bcc vanadium metal | vdW-DF2 | net moment: 0.0 μB/atom
bcc tantalum metal | OFR2 | net moment: 0.0 μB/atom
Ni31Si12 [P321] | LAK | net moment: 0.0 μB/atom
Heusler MnCo2Si [#225] | HSEsol | net moment: 1.3 μB/atom; vs experiment: saturation moment per atom 1.25 μB (L2_1 Heusler)
Cu4O3 [I41/amd] | r2SCANh (remark: in its own antiferromagnetic order) | net moment: 0.0 μB/atom
NbYbSr2O6 [#14] | revPBE+D3 | net moment: 0.1 μB/atom
cubic europium titanium oxide | PBE+D3 (remark: in its own antiferromagnetic order) | net moment: 0.0 μB/atom; vs experiment: EuTiO3 (perovskite, slightly tetragonal at low temperature, I4/mcm): saturation moment per atom 1.346 μB (powder, SQUID magnetometry)
C14 Ru2Gd | PBE0 | net moment: 1.9 μB/atom; vs experiment: saturation moment per atom 2.12 μB (C14)
L21 SnMnNi2 | DFT (r2SCAN) | net moment: 1.1 μB/atom; vs experiment: saturation moment per atom 1.05 μB (L2_1 Heusler)
RuO2 [P42/mnm] | vdW-DF2 | net moment: 0.0 μB/atom
CrCl3 (chromium trichloride) [#12] | r2SCAN+U+rVV10 | net moment: 0.8 μB/atom; vs experiment: CrCl3 (rhombohedral low-temperature phase, R-3): saturation moment per atom 0.75 μB (in a saturating field, 2 K, magnetization)
CrLiGe2O6 pyroxene | r2SCAN+U | net moment: 0.3 μB/atom